Calculated properties

Crystal & Space group & measured & Functional & Result \\
\hline
RuAsP & Pmn21 & - & r2SCAN & electronic permittivity 18.8; ionic permittivity 11.4; refractive index 4.34; birefringence 0.585; reflectance below the gap 0.391; electronic polarisability 9.62 Å³ per formula unit \\
rhombohedral CdZn$_{4}$Se$_{5}$ & No. 160 & - & r2SCAN & electronic permittivity 6.50; ionic permittivity 3.25; refractive index 2.55; birefringence 0.015; reflectance below the gap 0.190; electronic polarisability 36.9 Å³ per formula unit \\
orthorhombic BaAgP$_{3}$O$_{9}$ & No. 19 & - & r2SCAN & electronic permittivity 2.67; ionic permittivity 4.16; refractive index 1.63; birefringence 0.007; reflectance below the gap 0.058; electronic polarisability 17.3 Å³ per formula unit \\
NiAsO4 & I41md & - & r2SCAN+U and HSE06 & electronic permittivity 8.28; ionic permittivity 12.8; refractive index 2.88; birefringence 0.641; reflectance below the gap 0.234; electronic polarisability 9.48 Å³ per formula unit \\
BiF5 & C2/c & - & r2SCAN and r2SCAN+rVV10 & electronic permittivity 2.55; ionic permittivity 4.20; refractive index 1.60; birefringence 0.034; reflectance below the gap 0.053; electronic polarisability 6.95 Å³ per formula unit \\
CdZnS2 & Pmc21 & - & HSE06 & electronic permittivity 5.13; refractive index 2.26; birefringence 0.034; reflectance below the gap 0.150; electronic polarisability 12.3 Å³ per formula unit \\
monoclinic Ba$_{2}$Mg$_{2}$Sb$_{3}$ & No. 12 & - & r2SCAN and r2SCAN+rVV10 & electronic permittivity 9.92; ionic permittivity 6.24; refractive index 3.15; birefringence 0.168; reflectance below the gap 0.268; electronic polarisability 42.5 Å³ per formula unit \\
In3AsSe3 & Pmn21 & - & r2SCAN and r2SCAN+rVV10 & electronic permittivity 7.93; ionic permittivity 4.43; refractive index 2.82; birefringence 0.062; reflectance below the gap 0.227; electronic polarisability 34.0 Å³ per formula unit \\
rhombohedral SrLa$_{2}$ZrO$_{6}$ & No. 146 & - & HSE06 & electronic permittivity 3.84; refractive index 1.96; birefringence 0.055; reflectance below the gap 0.105; electronic polarisability 18.6 Å³ per formula unit \\
tetragonal MgCdTe$_{2}$ & No. 115 & - & HSE06 & electronic permittivity 5.90; refractive index 2.43; birefringence 0.012; reflectance below the gap 0.174; electronic polarisability 20.1 Å³ per formula unit \\
BaZrSi3O9 & P-6c2 & refractive index = 1.688 (bazirite, at 589 nm, along c, natural mineral) & r2SCAN & electronic permittivity 2.86; ionic permittivity 6.03; refractive index 1.69; birefringence 0.009; reflectance below the gap 0.066; electronic polarisability 18.3 Å³ per formula unit \\
monoclinic MgMoO$_{4}$ & No. 15 & MgMoO4 (C2/m): refractive index = 1.82 (powder, at 589 nm, least principal value, grain immersion in white light) & r2SCAN and r2SCAN+rVV10 & electronic permittivity 3.84; ionic permittivity 6.59; refractive index 1.96; birefringence 0.175; reflectance below the gap 0.105; electronic polarisability 8.09 Å³ per formula unit \\
Al2O3 & Pna21 & Al2O3 (corundum, R-3c): refractive index = 1.76 (average value), size of the birefringence = 0.008 (ruby and sapphire varieties); Al2O3 (sapphire, R-3c): electronic permittivity = 3.071 (single crystal, extrapolated from visible refractive index, refractive index dispersion) & HSE06 & electronic permittivity 3.00; refractive index 1.73; birefringence 0.011; reflectance below the gap 0.072; electronic polarisability 4.29 Å³ per formula unit \\
orthorhombic ZnMnSiO$_{4}$ & No. 63 & - & HSE06 & electronic permittivity 3.32; refractive index 1.82; birefringence 0.036; reflectance below the gap 0.085; electronic polarisability 7.99 Å³ per formula unit \\
yavapaiite-type BaTi(PO$_{4}$)$_{2}$ & - & - & r2SCAN & electronic permittivity 3.33; ionic permittivity 9.94; refractive index 1.82; birefringence 0.080; reflectance below the gap 0.085; electronic polarisability 17.4 Å³ per formula unit \\
YInV2O8 & I-4m2 & - & r2SCAN & electronic permittivity 4.25; ionic permittivity 9.83; refractive index 2.06; birefringence 0.161; reflectance below the gap 0.120; electronic polarisability 19.0 Å³ per formula unit \\
tetragonal Ba$_{4}$Zr$_{3}$O$_{10}$ & No. 139 & - & r2SCAN & electronic permittivity 4.33; ionic permittivity 36.5; refractive index 2.08; birefringence 0.009; reflectance below the gap 0.123; electronic polarisability 33.6 Å³ per formula unit \\
trigonal SrSbAsO$_{6}$ & No. 149 & - & HSE06 & electronic permittivity 3.16; refractive index 1.78; birefringence 0.163; reflectance below the gap 0.078; electronic polarisability 12.1 Å³ per formula unit \\
triclinic Ba$_{6}$Mg$_{11}$F$_{34}$ & No. 2 & - & HSE06 & electronic permittivity 2.13; refractive index 1.46; birefringence 0.011; reflectance below the gap 0.035; electronic polarisability 43.8 Å³ per formula unit \\
orthorhombic YAlSe$_{3}$ & No. 40 & - & HSE06 & electronic permittivity 5.09; refractive index 2.26; birefringence 0.274; reflectance below the gap 0.149; electronic polarisability 19.9 Å³ per formula unit \\
monoclinic Cu2SiS3 & Cc & - & HSE06 & electronic permittivity 6.69; refractive index 2.59; birefringence 0.042; reflectance below the gap 0.196; electronic polarisability 16.3 Å³ per formula unit \\
orthorhombic Sr$_{4}$NF$_{5}$ & No. 71 & - & HSE06 & electronic permittivity 2.72; refractive index 1.65; birefringence 0.092; reflectance below the gap 0.060; electronic polarisability 15.9 Å³ per formula unit \\
orthorhombic Sr$_{2}$MgAsP & No. 36 & - & r2SCAN and r2SCAN+rVV10 & electronic permittivity 7.16; ionic permittivity 6.39; refractive index 2.68; birefringence 0.064; reflectance below the gap 0.208; electronic polarisability 22.2 Å³ per formula unit \\
CsNbF6 & R-3 & - & r2SCAN & electronic permittivity 2.19; ionic permittivity 3.69; refractive index 1.48; birefringence 0.021; reflectance below the gap 0.038; electronic polarisability 9.85 Å³ per formula unit \\